Computed values

crystal, space group, case, theory, remark, result, experiment
Si3P4, P63/m, -, optB88-vdW, -, average volume per atom 22.4 Å^3/atom, -
ditantalum pentoxide, Cmmm, -, PET-MAD-S 1.6 (machine-learned potential), without LO-TO splitting, highest phonon wavenumber at q = 0 (without LO–TO splitting) 819 cm^-1, -
HgNa2O2, I4/mmm, -, LDA, -, average volume per atom 14.2 Å^3/atom, volume = 15.49 Å³/atom (diffraction)
WZrS4, P-6m2, -, rev-vdW-DF2, -, formation energy per atom -1.15 eV per atom, -
Ca3MnO4, C2/m, +1% isotropic strain within the (010) plane, r²SCAN, -, maximum local spin moment 4.520 Bohr magnetons, -
indium(II) telluride, -, free-standing 2D crystal, GGA-PBEsol, -, theoretical lowest direct bandgap 1.662 eV, -
CdMnTe2, I-42d, -, SevenNet-0 (machine-learned potential), -, formation energy per atom -0.30 eV per atom, -
Hg3InNa8Pb4, P-6m2, +3% isotropic strain within the (0001) plane, PBEsol+D3(BJ), doubtful: it includes the strain energy of another functional's geometry, E(ε) − E(0) 38.74 meV atom⁻¹, -
cadmium(II) telluride, -, uniaxial strain ∥ [001]: -0.5%, LDA, -, theoretical lowest direct bandgap 0.391 eV, unstrained CdTe (F-43m): band gap = 1.56 eV (bulk)
CoNi2Rh, Fm-3m, -, GGA-PBEsol, -, theoretical density 10.10 g cm⁻³; mean distance to the closest neighbouring atom 2.462 Å; lattice parameter along the a axis 5.685 Å; mean Ni-site bond distance (CN = 8) 2.462 Å, -
O4TaTl, Cmc21, -1.6% isotropic strain within the (001) plane, GGA-PBE, -, d_max from Tl to its first coordination shell 2.569 Å; relative change in the (001) interplanar spacing 0.838 %, -
GeN4Ni2Zr, Cm, in the Pb2ZrGeN4 lattice, GGA-PBEsol, -, mean distance to the closest neighbouring atom 1.871 Å; mean Ni-site bond distance (CN = 3) 1.895 Å, -
NaSb, P4/mmm, -, SCAN, -, mean carrier speed at the Fermi energy 11.97 10⁵ m/s, -
NbO6Sr2V, P4/mmm, -, PBE+U, -, electronic DOS in a window of about ±0.2 eV centered on the Fermi energy 0.107 states/eV per atom; spin polarization P close to the Fermi level 94.07 %; maximum local spin moment 1.770 Bohr magnetons, -
alpha-lithium metagallate, -, uniaxial strain ∥ [11-20]: +2.4%, r²SCAN, -, CBM effective mass 0.41 m₀, -
AlGa2In3P6, C222, -, PET-OMAD-S (machine-learned potential), without LO-TO splitting, highest phonon wavenumber at q = 0 (without LO–TO splitting) 408 cm^-1, -
ordered RuGe0.75Sn0.25, R3, -, PET-OMat-S (machine-learned potential), -, min. optical phonon freq. at Γ (imag. as negative) 95.73 cm^-1, -
Mg4O7Zn3, Cm, -, LDA, -, CBM effective mass 0.28 m₀, -
AsGa5PSb3, R3m, -, GGA-PBEsol, -, average volume per atom 25.6 Å^3/atom, -
Ga3InSSe3, P3m1, uniaxial strain ∥ [0001]: +1.5%, LDA, -, reciprocal of the direction-averaged inverse hole effective mass 0.241 m₀; E(ε) − E(0) 0.400 meV atom⁻¹; uniaxial stress σ (positive in tension) 0.458 GPa, -
V4CN3, P3m1, at 1.5 GPa, optB88-vdW, -, electronic DOS in a window of about ±0.2 eV centered on the Fermi energy 0.747 states/eV per atom, -
ordered Hf0.5Ti0.5O2, P21, -, GGA-PBE, -, average volume per atom 10.8 Å^3/atom, -
KO6ScTi2, Amm2, -, GGA-PBE, -, CBM effective mass 4.99 m₀, -
moly disulfide, -, "free-standing 2D crystal, -1% uniaxial strain along the shortest lattice vector", GFN1-xTB (tight binding), without LO-TO splitting, highest phonon wavenumber at q = 0 (without LO–TO splitting) 412 cm^-1, -
AlB2-type hafnium diboride, -, -, GGA-PBE, -, electronic DOS in a window of about ±0.2 eV centered on the Fermi energy 0.099 states/eV per atom; isotropic shear modulus μ (Hill approximation) 247.4 GPa; Young's modulus (Voigt–Reuss–Hill average) 558.4 GPa; elastic tensor component C11 602.9 GPa; elastic tensor component C12 60.24 GPa; elastic tensor component C13 120.2 GPa, "shear modulus = 228 GPa, Young's modulus = 480 GPa (hexagonal)"
ordered GaP0.8As0.2, R3m, -, PBE0, -, theoretical lowest direct bandgap 2.871 eV, "GaP0.8As0.2 (alloy, F-43m): smallest direct gap = 2.44 eV (polycrystal, 1e+17 carriers per cm³, 300 K, electroreflectance)"
AuInNiZr, P4mm, -, GGA-PBE, -, average volume per atom 18.6 Å^3/atom, -
Ba2AuSbS4, Pmmm, at 1 GPa, GGA-PBEsol, -, lattice parameter along the a axis 4.141 Å; b lattice parameter 5.436 Å; c-axis lattice parameter 9.584 Å; theoretical density 5.554 g cm⁻³; mean distance to the closest neighbouring atom 2.738 Å; distance from barium to the closest atom in its first coordination shell 2.853 Å, -
Fe4Co2PtNi, C2/m, "+2% biaxial strain in the (001) plane, other dimensions held", GGA-PBE, -, mean distance to the closest neighbouring atom 2.563 Å; distance from cobalt to the closest atom in its first coordination shell 2.568 Å; d_max from Co to its first coordination shell 2.665 Å, -
ordered Ta0.5Nb0.5P, P-6m2, at a pressure of 4 GPa, r²SCAN, without LO-TO splitting, highest phonon wavenumber at q = 0 (without LO–TO splitting) 410 cm^-1, -
CuMnO2, P-1, +1.2% isotropic strain within the (100) plane, GGA-PBEsol, -, CBM effective mass 0.89 m₀, -
NiSi, Pmmn, -, GGA-PBEsol, -, min. optical phonon freq. at Γ (imag. as negative) 178.5 cm^-1, -